| Compound | Symmetry | Case | Method | Average volume per atom [Å³/atom] | measured |
|---|---|---|---|---|---|
| TiCrP | No. 189 | (0001) in-plane biaxial strain of +2.4% | HSEsol | 12.5 | unstrained TiCrP (P-62m): volume 12.96 Å³/atom (diffraction) |